Computed values

Formula  Symmetry  Functional  Result  expt.
Ca2Mg3InZn8  P-4m2  r2SCAN  density 4.967 g/cm³; mean distance to the nearest neighbour 2.679 Å; lattice constant a 6.875 Å; lattice constant c 5.595 Å; mean distance from Mg to its 10 nearest neighbours 2.837 Å; mean distance from In to its 10 nearest neighbours 2.940 Å  -
CaIrAl6  P4/mmm  r2SCAN  density 4.255 g/cm³; mean distance to the nearest neighbour 2.614 Å; lattice constant a 4.216 Å; lattice constant c 8.656 Å; mean distance from Al to its 5 nearest neighbours 2.648 Å  -
Mg2Hg6SeSTe6  Pm  r2SCAN  density 6.748 g/cm³; mean distance to the nearest neighbour 2.740 Å; lattice constant a 7.831 Å; lattice constant b 4.528 Å; lattice constant c 15.00 Å; β of the conventional cell 100.1 °  -
AlIn3Se10  P1  HSE06+D3  density 4.905 g/cm³; mean distance to the nearest neighbour 2.450 Å; lattice constant a 4.029 Å; lattice constant b 8.038 Å; lattice constant c 12.58 Å; mean distance from In to its 4 nearest neighbours 2.617 Å  -
In2Ga6AsPSb6  Imm2  HSE06  density 5.427 g/cm³; mean distance to the nearest neighbour 2.557 Å; lattice constant a 8.607 Å; lattice constant b 8.635 Å; lattice constant c 12.22 Å; mean distance from P to its 4 nearest neighbours 2.512 Å  -
CsK3Sc4Te8  Imm2  r2SCAN  density 4.465 g/cm³; mean distance to the nearest neighbour 3.114 Å; lattice constant a 4.319 Å; lattice constant b 33.43 Å; lattice constant c 7.474 Å; mean distance from Cs to its 6 nearest neighbours 3.679 Å  -
CdZnHg2Se3Te  Cm  PBEsol  density 6.894 g/cm³; mean distance to the nearest neighbour 2.553 Å; lattice constant a 8.665 Å; lattice constant b 8.597 Å; lattice constant c 6.102 Å; β of the conventional cell 90.44 °  -
V2OH2F2  C2/c  r2SCAN  density 3.434 g/cm³; mean distance to the nearest neighbour 1.843 Å; lattice constant a 12.67 Å; lattice constant b 4.744 Å; lattice constant c 5.184 Å; β of the conventional cell 101.5 °  -
γ-Ag2WO4  Fd-3m  HSE06  density 7.328 g/cm³; mean distance to the nearest neighbour 1.994 Å; lattice constant a 9.437 Å; mean distance from W to its 4 nearest neighbours 1.785 Å  a = 9.335 Å (powder X-ray diffraction); Ag2WO4 (high-temperature, Pnn2): density = 7.88 g/cm³
Cu2Al3  Fmmm  r2SCAN  density 5.016 g/cm³; mean distance to the nearest neighbour 2.605 Å; mean distance from Cu to its 8 nearest neighbours 2.606 Å  -
Cu4Zn2Si2S6TeSe  Pm  PBEsol  density 4.589 g/cm³; mean distance to the nearest neighbour 2.247 Å; lattice constant a 6.539 Å; lattice constant b 7.494 Å; lattice constant c 6.569 Å; β of the conventional cell 109.2 °  -
LiTa3O8  P21/c  r2SCAN  density 8.200 g/cm³; mean distance to the nearest neighbour 1.912 Å; lattice constant a 7.463 Å; lattice constant b 5.045 Å; lattice constant c 15.27 Å; β of the conventional cell 107.3 °  a = 7.41, b = 5.1, c = 15.12 Å (rotation and Weissenberg X-ray photographs, on the paper's own axes)
LaLuTa2N4O2  Fmm2  r2SCAN  density 10.06 g/cm³; mean distance to the nearest neighbour 2.100 Å; lattice constant a 7.791 Å; lattice constant b 7.844 Å; lattice constant c 8.249 Å; mean distance from La to its 8 nearest neighbours 2.675 Å  -
MnFe11Pt4Pd2Ni2  I4mm  PBEsol  density 11.92 g/cm³; mean distance to the nearest neighbour 2.522 Å; lattice constant a 3.777 Å; lattice constant c 34.77 Å; mean distance from Fe to its 12 nearest neighbours 2.586 Å; mean distance from Mn to its 12 nearest neighbours 2.571 Å  -
Sr2CuNiGeSi  Pmm2  r2SCAN  density 4.569 g/cm³; mean distance to the nearest neighbour 2.635 Å; mean distance from Ni to its 4 nearest neighbours 2.372 Å; mean distance from Cu to its 4 nearest neighbours 2.372 Å  -
BaYAgIn  Imm2  PBEsol  density 6.434 g/cm³; mean distance to the nearest neighbour 3.351 Å; mean distance from Ba to its 8 nearest neighbours 3.351 Å  -
Ba3Ag3AlCd2Ge6  F222  r2SCAN  density 6.704 g/cm³; mean distance to the nearest neighbour 2.815 Å; lattice constant a 6.504 Å; lattice constant b 11.11 Å; lattice constant c 19.52 Å; mean distance from Al to its 4 nearest neighbours 2.660 Å  -
Pd4Cu3InSn  Cm  r2SCAN  density 10.49 g/cm³; mean distance to the nearest neighbour 2.647 Å; lattice constant a 8.251 Å; lattice constant b 4.068 Å; lattice constant c 8.211 Å; β of the conventional cell 102.5 °  -
BaCaCo5Ge4  Cm  PBEsol  density 6.766 g/cm³; mean distance to the nearest neighbour 2.421 Å; lattice constant a 12.07 Å; lattice constant b 3.952 Å; lattice constant c 8.774 Å; β of the conventional cell 116.5 °  -
KLiCdO2  C2/m  HSE06  density 4.114 g/cm³; mean distance to the nearest neighbour 2.168 Å; lattice constant a 11.50 Å; lattice constant b 3.570 Å; lattice constant c 7.614 Å; β of the conventional cell 100.4 °  -
Ga2GeSe  I-42d  PBEsol  density 5.062 g/cm³; mean distance to the nearest neighbour 2.463 Å; lattice constant a 5.738 Å; lattice constant c 11.60 Å; mean distance from Se to its 4 nearest neighbours 2.560 Å  -
ZnCd3SSe2Te  Amm2  PBEsol  density 5.537 g/cm³; mean distance to the nearest neighbour 2.549 Å; lattice constant a 4.212 Å; lattice constant b 8.523 Å; lattice constant c 12.03 Å; mean distance from Cd to its 4 nearest neighbours 2.647 Å  -
SnPb5S3Se3  Cm  r2SCAN  density 7.393 g/cm³; mean distance to the nearest neighbour 2.931 Å; lattice constant a 22.25 Å; lattice constant b 4.276 Å; lattice constant c 7.436 Å; β of the conventional cell 109.2 °  -
Bi3SbO2S4  Cm  r2SCAN  density 6.642 g/cm³; mean distance to the nearest neighbour 2.400 Å; lattice constant a 15.24 Å; lattice constant b 3.917 Å; lattice constant c 7.613 Å; β of the conventional cell 90.38 °  -
CoRu3Ag6Cu6  Pm  PBEsol  density 10.50 g/cm³; mean distance to the nearest neighbour 2.630 Å; lattice constant a 4.662 Å; lattice constant b 2.675 Å; lattice constant c 17.70 Å; β of the conventional cell 95.10 °  -
Sr4Cu3NiGe2Si2  Fmm2  r2SCAN  density 5.073 g/cm³; mean distance to the nearest neighbour 2.656 Å; lattice constant a 8.602 Å; lattice constant b 8.616 Å; lattice constant c 14.15 Å; mean distance from Ni to its 4 nearest neighbours 2.425 Å  -
Pb2Sn6Se7S  Cm  r2SCAN+rVV10  density 6.591 g/cm³; mean distance to the nearest neighbour 2.725 Å; lattice constant a 12.69 Å; lattice constant b 8.464 Å; lattice constant c 8.624 Å; β of the conventional cell 111.4 °  -
AlGaTiO5  Cmc21  r2SCAN  density 4.373 g/cm³; mean distance to the nearest neighbour 1.871 Å; lattice constant a 3.621 Å; lattice constant b 9.590 Å; lattice constant c 9.821 Å; mean distance from Al to its 6 nearest neighbours 1.920 Å  -
Cu2Sn3Pb  Pn-3m  r2SCAN  density 8.356 g/cm³; mean distance to the nearest neighbour 2.814 Å; lattice constant a 6.498 Å; mean distance from Sn to its 4 nearest neighbours 2.814 Å; mean distance from Pb to its 4 nearest neighbours 2.814 Å  -
Ca10N4SeS3  P1  HSE06  density 2.779 g/cm³; mean distance to the nearest neighbour 2.481 Å; lattice constant a 6.958 Å; lattice constant b 6.998 Å; lattice constant c 8.871 Å; mean distance from Se to its 7 nearest neighbours 2.956 Å  -
Ba4Y4Sb3As  Amm2  r2SCAN  density 5.290 g/cm³; mean distance to the nearest neighbour 3.288 Å; lattice constant a 6.878 Å; lattice constant b 6.872 Å; lattice constant c 17.87 Å; mean distance from As to its 4 nearest neighbours 3.075 Å  -
MgBeGe2P3Sb  P1  r2SCAN  density 3.785 g/cm³; mean distance to the nearest neighbour 2.316 Å; lattice constant a 5.559 Å; lattice constant b 5.624 Å; lattice constant c 6.707 Å; mean distance from Be to its 4 nearest neighbours 2.289 Å  -